{"compound": "Zn3BeS4", "space_group": "I-42m", "method": "a hybrid's calculation of manganese's light (HSE06 ΔSCF on r²SCAN+U's structure, scaled to measurement)", "emission energy Eem of Mn²⁺ [eV]": 2.048}
{"compound": "Mg4VO5", "space_group": "C2/m", "method": "r²SCAN+rVV10", "volume [Å^3/atom]": 9}
{"compound": "Y2AgSe", "space_group": "Cmcm", "method": "r²SCAN", "K0 [GPa]": 76}
{"compound": "hexagonal Sb2Te", "method": "r²SCAN+rVV10", "volumetric mass density [g/cm³]": 6.43, "energy relative to the most stable decomposition products [meV atom⁻¹]": 5, "cohesive energy Ec [eV atom⁻¹]": 2.74, "DOS at the Fermi level [per eV per atom]": 0.05}